| compound | space group | case | functional | remark | result | experiment |
|---|---|---|---|---|---|---|
| intermetallic LiScNiPb | F-43m, no. 216 | - | PBEsol | - | elastic constant C44 72.82 GPa; Poisson's ratio (Hill average) 0.236; longitudinal speed of sound in a polycrystal 4.502 km/s; transverse speed of sound in a polycrystal 2.648 km/s; elastic Debye temperature 347.2 K | - |
| lanthanum platinum aluminum boride LaPt₂Al₂B | P4/mmm, no. 123 | - | LDA | - | formation energy -0.68 eV per atom | - |
| Ge₂SSeTe₂ | Pm, no. 6 | - | rSCAN | - | calculated band gap 0.00 eV | - |
| HfTiAsP | P-6m2, no. 187 | - | MACE-MPA-0 (machine-learned potential) | - | bulk modulus 131 GPa | - |
| rocksalt MgSe | - | - | TASK | - | calculated band gap 3.96 eV | MgSe (zinc blende, F-43m): band gap 4.05 eV (300 K) |
| intermetallic BaCuNiGa | R3m, no. 160 | - | r2SCAN | - | volume 21.9 Å³ per atom | - |
| intermetallic MgIrZn | I4mm, no. 107 | - | HSE06 | - | density of states within about 0.2 eV of the Fermi level 0.207 states/eV per atom; mean Fermi velocity 9.168 10⁵ m/s | - |
| lanthanum molybdenum nitride LaMoN₃ | Pmc2₁, no. 26 | - | HSE06 | - | volume 13.7 Å³ per atom | - |
| sodium zinc arsenide Na₄ZnAs₂ | R-3m, no. 166 | (0001) biaxial strain, ε = -0.8% | PET-MAD-S 1.6 (machine-learned potential) | without LO-TO splitting | highest zone-center phonon frequency 339 cm⁻¹ | - |
| Pt | I4/mmm, no. 139 | - | HSE06 | - | density of states within about 0.2 eV of the Fermi level 0.881 states/eV per atom; mean Fermi velocity 8.151 10⁵ m/s | - |
| SiC | Imm2 | at 5 GPa | evGW0@r2SCAN | - | calculated smallest direct gap 2.575 eV | SiC (cubic, F-43m) at ambient pressure: smallest direct gap 6.0 eV (300 K) |
| Ta₃CN₂ | P-62m, no. 189 | - | HSE06 | - | calculated band gap 0.00 eV | - |
| B₃AlN₃As | Cm, no. 8 | - | r2SCAN+D3(BJ)-ATM | - | volume 8.8 Å³ per atom | - |
| tin tungsten molybdenum selenide SnWMoSe₆ | Cm, no. 8 | - | HSE06 | - | calculated band gap 0.46 eV | - |
| Ta₂NbCN₂ | Pm, no. 6 | - | PET-OMAD-S (machine-learned potential) | - | lowest optical phonon at the zone centre (negative if imaginary) 137.6 cm⁻¹ | - |
| Cu4SiGeSe6 | Cm | - | LDA | doubtful: it includes the strain energy of another functional's geometry | formation energy -0.24 eV per atom | - |
| sodium lutetium oxide Na₃LuO₃ | Pm-3m, no. 221 | - | r2SCAN | - | hole mass (harmonic mean over directions) 0.726 m_e | - |
| hexagonal La2O3 | P-3m1 | - | r2SCAN | - | highest zone-centre vibration of the computed cell 538.1 cm⁻¹ | - |
| PdNiGe₂Si₂ | R-3m, no. 166 | cell parameters taken from CoNiGe₂Si₂ | SevenNet-0 (machine-learned potential) | - | lowest optical phonon at the zone centre (negative if imaginary) -39.99 cm⁻¹ | - |
| Nb₄Se₃S | P-6m2, no. 187 | at 15 GPa | r2SCAN | - | change in volume -7.926 % | - |
| VIr3 | Pm-3m | - | LDA | - | density of states within about 0.2 eV of the Fermi level 0.570 states/eV per atom; mean Fermi velocity 4.671 10⁵ m/s | - |
| Cs3As | Fm-3m | - | PET-OMAD-S (machine-learned potential) | - | formation energy -0.28 eV per atom | - |
| Sc₄O₄I₃Br | Cm, no. 8 | - | LDA | - | calculated smallest direct gap 1.901 eV | - |
| ZrTiAs₂O | C2/m, no. 12 | - | PBEsol | - | lowest optical phonon at the zone centre (negative if imaginary) 83.46 cm⁻¹ | - |
| Lu2Cl3I3 | P-6 | on the lattice of La2Cl3I3 | PBEsol | without LO-TO splitting | highest zone-center phonon frequency 216 cm⁻¹ | - |
| Y₄PSb₃ | Cmmm, no. 65 | - | PET-OMat-S (machine-learned potential) | - | shear modulus (Hill average) 36.06 GPa; Young's modulus (Hill average) 90.95 GPa; Poisson's ratio (Hill average) 0.261; longitudinal speed of sound in a polycrystal 4.473 km/s; transverse speed of sound in a polycrystal 2.544 km/s; elastic Debye temperature 277.2 K | - |
| zincblende GaN | F-43m, no. 216 | (110) biaxial strain, ε = -1% | PBEsol+D3(BJ) | - | volume 11.5 Å³ per atom | unstrained GaN (P63mc): volume 11.52 Å³/atom (diffraction) |
| scandium niobium boride ScNb₂B₆ | P6/mmm, no. 191 | - | PET-OMat-S (machine-learned potential) | without LO-TO splitting | highest zone-center phonon frequency 803 cm⁻¹ | - |
| Ti4WMo3C4 | R3m | - | PET-MAD-S 1.6 (machine-learned potential) | - | formation energy -0.53 eV per atom | - |
| Sn₂PtS₄Se₂ | C2/m, no. 12 | (100) biaxial strain, ε = -1% | r2SCAN50 | - | calculated smallest direct gap 4.120 eV | - |
| Sc₄InGeC₂ | P-6m2, no. 187 | - | LDA | - | density of states within about 0.2 eV of the Fermi level 0.513 states/eV per atom | - |
| Sr₄CoCuAg₂N₂ | I4/mmm, no. 139 | - | HISS | - | net magnetic moment 0.17 μB per atom | - |